compound	symmetry	system	method	remark	volume [Å³ per atom]	observed
Pd2SnGe	Pmn2_1, #31	ε_[100] = -3%, uniaxial	LDA	-	16.9	-
vacancy-ordered double perovskite Cs2SnCl6	Fm-3m	-	LDA	-	28.0	volume 30.97 Å³/atom (diffraction)
ZrTiGe2	Pmmn, #59	-	PET-OMat-S (machine-learned potential)	-	17.9	-
Co6AgNi	P-6m2	-	PBEsol	-	11.2	-
ReSTe	P-3m1, #164	-	PBE+D3(BJ)	-	20.2	ReSTe (F-43m): volume 21.19 Å³/atom (diffraction)
RuNi	R-3m, #166	(0001)-plane biaxial strain: +2%	r2SCAN	-	12.5	-
cubic Rb2SiF6	Fm-3m	-	RPBE	-	20.0	-
In3Ga2AlP6	Cm, #8	ε_[100] = +1%, uniaxial	PBEsol	-	22.9	-
LiNiAl2	Fm-3m, #225	at a pressure of 2 GPa	MACE-MPA-0 (machine-learned potential)	-	12.4	-
Sn2S3Se	Ima2, #46	(001)-plane biaxial strain: -1%	PBE	-	24.8	-
Pb3Ti2S7	I4/mmm, #139	-	PBEsol	-	21.9	-
Pb2FeNbO6	P4/mmm, #123	-	PET-OMat-S (machine-learned potential)	not the ground state	13.3	-